Cr3Pt5 [P4/mmm] by PET-OMat-S (machine-learned potential) (remark: doubtful: it relaxed to a cell whose proportions differ from the given one's by over 8%) => G_Hill 103.7 GPa, modulus of elasticity (Hill average) 268.1 GPa, elastic tensor component C11 425.2 GPa, elastic tensor component C12 70.59 GPa, elastic tensor component C13 159.8 GPa, elastic tensor component C33 310.3 GPa
Sc2MnCuC [P4/mmm] by DFT (LDA) (remark: not the ground state; doubtful) => G_Hill 73.47 GPa, modulus of elasticity (Hill average) 188.8 GPa, elastic tensor component C11 296.3 GPa, elastic tensor component C12 35.25 GPa, elastic tensor component C13 63.04 GPa, elastic tensor component C33 430.5 GPa
aluminium antimonide [Pa-3] by PET-OMat-S (machine-learned potential) => G_Hill 23.85 GPa, modulus of elasticity (Hill average) 60.90 GPa, elastic tensor component C11 78.30 GPa, elastic tensor component C12 29.08 GPa, elastic tensor component C44 23.35 GPa, Poisson's ratio νH in the Hill approximation 0.277 [measured: AlSb (F-43m): shear modulus 31.9 GPa; AlSb (zincblende, F-43m): Young's modulus 79.4 GPa (isotropic polycrystal average), Poisson's ratio 0.33]
K2CrSe2 [Ibam] by PET-OMat-S (machine-learned potential) (remark: not the ground state) => G_Hill 6.74 GPa, modulus of elasticity (Hill average) 18.35 GPa, Poisson's ratio νH in the Hill approximation 0.361, polycrystalline longitudinal sound velocity 3.171 km/s, polycrystalline shear wave velocity 1.479 km/s, θD from elastic constants 157.7 K
RbAlAsH [P63mc], same cell size and shape as RbAlPH by PET-OMAD-S (machine-learned potential) => G_Hill 25.53 GPa, modulus of elasticity (Hill average) 64.91 GPa, elastic tensor component C11 91.18 GPa, elastic tensor component C12 47.23 GPa, elastic tensor component C13 22.84 GPa, elastic tensor component C33 69.29 GPa
BeCd6Te7 [R3] by PET-OMAD-S (machine-learned potential) => G_Hill 15.29 GPa, modulus of elasticity (Hill average) 40.94 GPa, elastic tensor component C11 66.10 GPa, elastic tensor component C12 31.61 GPa, elastic tensor component C13 28.29 GPa, elastic tensor component C33 71.27 GPa
TaPd2Au [R-3m] by PET-MAD-S 1.6 (machine-learned potential) => G_Hill 31.69 GPa, modulus of elasticity (Hill average) 88.55 GPa, elastic tensor component C11 180.5 GPa, elastic tensor component C12 122.5 GPa, elastic tensor component C13 115.2 GPa, elastic tensor component C33 229.2 GPa
RhCo6Pt [P-6m2] by PET-OMat-S (machine-learned potential) => G_Hill 85.58 GPa, modulus of elasticity (Hill average) 205.0 GPa, elastic tensor component C11 223.2 GPa, elastic tensor component C12 64.83 GPa, elastic tensor component C13 41.76 GPa, elastic tensor component C33 276.2 GPa
InAlN2 [Pmc21] by PET-OMAD-S (machine-learned potential) => G_Hill 76.30 GPa, modulus of elasticity (Hill average) 197.6 GPa, Poisson's ratio νH in the Hill approximation 0.295, hardness (Vickers, empirical estimate) 11.52 GPa, polycrystalline longitudinal sound velocity 6.896 km/s, polycrystalline shear wave velocity 3.719 km/s
Fe4CoSi2 [R-3m] by MACE-MPA-0 (machine-learned potential) => G_Hill 83.71 GPa, modulus of elasticity (Hill average) 215.0 GPa, elastic tensor component C11 318.5 GPa, elastic tensor component C12 135.8 GPa, elastic tensor component C13 68.93 GPa, elastic tensor component C33 316.6 GPa
CrRu2Ni9 [P4/mmm] by SevenNet-l3i5 (machine-learned potential) => G_Hill 81.86 GPa, modulus of elasticity (Hill average) 219.9 GPa, elastic tensor component C11 306.9 GPa, elastic tensor component C12 198.2 GPa, elastic tensor component C13 200.3 GPa, elastic tensor component C33 291.2 GPa
MgSc2Ge2 [P4/mbm] by PET-MAD-S 1.6 (machine-learned potential) => G_Hill 58.24 GPa, modulus of elasticity (Hill average) 141.3 GPa, elastic tensor component C11 150.0 GPa, elastic tensor component C12 49.03 GPa, elastic tensor component C13 52.99 GPa, elastic tensor component C33 128.8 GPa
TaRu5Al4 [P4/mmm] by PET-OMAD-S (machine-learned potential) => G_Hill 112.6 GPa, modulus of elasticity (Hill average) 287.4 GPa, elastic tensor component C11 357.2 GPa, elastic tensor component C12 148.6 GPa, elastic tensor component C13 141.5 GPa, elastic tensor component C33 347.3 GPa
AgCo7 [P-6m2] by SevenNet-l3i5 (machine-learned potential) => G_Hill 44.42 GPa, modulus of elasticity (Hill average) 123.2 GPa, elastic tensor component C11 235.5 GPa, elastic tensor component C12 179.7 GPa, elastic tensor component C13 119.1 GPa, elastic tensor component C33 334.1 GPa
NaYIn2I6 [R3] by SevenNet-l3i5 (machine-learned potential) => G_Hill 3.24 GPa, modulus of elasticity (Hill average) 8.56 GPa, elastic tensor component C11 13.16 GPa, elastic tensor component C12 7.43 GPa, elastic tensor component C13 5.11 GPa, elastic tensor component C33 10.59 GPa
La3Co2Zn2 [C2/m] by PET-OMat-S (machine-learned potential) => G_Hill 13.84 GPa, modulus of elasticity (Hill average) 37.94 GPa, Poisson's ratio νH in the Hill approximation 0.371, polycrystalline longitudinal sound velocity 3.160 km/s, polycrystalline shear wave velocity 1.433 km/s, θD from elastic constants 168.1 K
Zr8Ni [I4/mmm] by EAM (force field) (remark: doubtful: it relaxed to a cell whose proportions differ from the given one's by over 8%) => G_Hill 28.70 GPa, modulus of elasticity (Hill average) 78.94 GPa, elastic tensor component C11 114.2 GPa, elastic tensor component C12 100.9 GPa, elastic tensor component C13 100.8 GPa, elastic tensor component C33 116.2 GPa
CaAl2Bi2 [P63/mmc] by DFT (r2SCAN) => G_Hill 26.78 GPa, modulus of elasticity (Hill average) 66.49 GPa, elastic tensor component C11 82.50 GPa, elastic tensor component C12 26.49 GPa, elastic tensor component C13 23.96 GPa, elastic tensor component C33 72.49 GPa
Ag5Cu [P4/mmm] by MACE-MPA-0 (machine-learned potential) => G_Hill 27.61 GPa, modulus of elasticity (Hill average) 74.90 GPa, elastic tensor component C11 130.2 GPa, elastic tensor component C12 51.15 GPa, elastic tensor component C13 79.62 GPa, elastic tensor component C33 101.8 GPa
Sn2Cd2SeTe3 [Cmmm] by PET-OMAD-S (machine-learned potential) => G_Hill 23.18 GPa, modulus of elasticity (Hill average) 59.80 GPa, Poisson's ratio νH in the Hill approximation 0.290, polycrystalline longitudinal sound velocity 3.357 km/s, polycrystalline shear wave velocity 1.826 km/s, θD from elastic constants 200.7 K
InSc7N8 [R-3m] by SevenNet-0 (machine-learned potential) => G_Hill 92.25 GPa, modulus of elasticity (Hill average) 235.2 GPa, elastic tensor component C11 311.4 GPa, elastic tensor component C12 116.9 GPa, elastic tensor component C13 101.1 GPa, elastic tensor component C33 305.0 GPa
Cu3IrGa8 [Pm-3m] by hybrid DFT (HSE06) => G_Hill 36.17 GPa, modulus of elasticity (Hill average) 95.74 GPa, elastic tensor component C11 124.8 GPa, elastic tensor component C12 73.07 GPa, elastic tensor component C44 45.26 GPa, Poisson's ratio νH in the Hill approximation 0.323
K4NiO4 [C2/m] by PET-OMat-S (machine-learned potential) => G_Hill 15.25 GPa, modulus of elasticity (Hill average) 38.64 GPa, Poisson's ratio νH in the Hill approximation 0.267, polycrystalline longitudinal sound velocity 4.194 km/s, polycrystalline shear wave velocity 2.364 km/s, θD from elastic constants 294.1 K
gold monoiodide [Cmcm] by rev-vdW-DF2 => G_Hill 7.37 GPa, modulus of elasticity (Hill average) 18.68 GPa, Poisson's ratio νH in the Hill approximation 0.267
MnNiSe2O8 [P-3m1] by MACE-MPA-0 (machine-learned potential) (remark: not the ground state) => G_Hill 25.09 GPa, modulus of elasticity (Hill average) 68.49 GPa, elastic tensor component C11 142.5 GPa, elastic tensor component C12 80.55 GPa, elastic tensor component C13 54.65 GPa, elastic tensor component C33 110.8 GPa
Hf2Zr3N5 [I4/mmm] by SevenNet-0 (machine-learned potential) => G_Hill 98.45 GPa, modulus of elasticity (Hill average) 263.4 GPa, elastic tensor component C11 394.1 GPa, elastic tensor component C12 247.3 GPa, elastic tensor component C13 170.8 GPa, elastic tensor component C33 472.0 GPa
SrPd3B [Imma] by MACE-MPA-0 (machine-learned potential) => G_Hill 28.29 GPa, modulus of elasticity (Hill average) 74.66 GPa, Poisson's ratio νH in the Hill approximation 0.320, polycrystalline longitudinal sound velocity 3.810 km/s, polycrystalline shear wave velocity 1.962 km/s, θD from elastic constants 245.7 K
Pt5Zn3 [Cmmm] by MACE-MPA-0 (machine-learned potential) => G_Hill 64.63 GPa, modulus of elasticity (Hill average) 173.9 GPa, Poisson's ratio νH in the Hill approximation 0.345, polycrystalline longitudinal sound velocity 4.087 km/s, polycrystalline shear wave velocity 1.988 km/s, θD from elastic constants 270.4 K
VRu8 [I4/mmm] by PET-OMat-S (machine-learned potential) => G_Hill 137.1 GPa, modulus of elasticity (Hill average) 353.3 GPa, elastic tensor component C11 493.8 GPa, elastic tensor component C12 120.1 GPa, elastic tensor component C13 220.2 GPa, elastic tensor component C33 394.9 GPa
Ag2CdGeS3Se [Cm] by DFT (PBEsol) => G_Hill 16.89 GPa, modulus of elasticity (Hill average) 46.42 GPa, Poisson's ratio νH in the Hill approximation 0.374, polycrystalline longitudinal sound velocity 4.026 km/s, polycrystalline shear wave velocity 1.804 km/s
TaPt2Ni [I4/mmm] by MACE-MPA-0 (machine-learned potential) => G_Hill 110.8 GPa, modulus of elasticity (Hill average) 293.1 GPa, elastic tensor component C11 381.0 GPa, elastic tensor component C12 236.1 GPa, elastic tensor component C13 212.8 GPa, elastic tensor component C33 390.6 GPa
CoPtNi2 [P4/mmm] by PET-OMat-S (machine-learned potential) => G_Hill 96.31 GPa, modulus of elasticity (Hill average) 245.9 GPa, elastic tensor component C11 271.4 GPa, elastic tensor component C12 139.8 GPa, elastic tensor component C13 141.9 GPa, elastic tensor component C33 260.8 GPa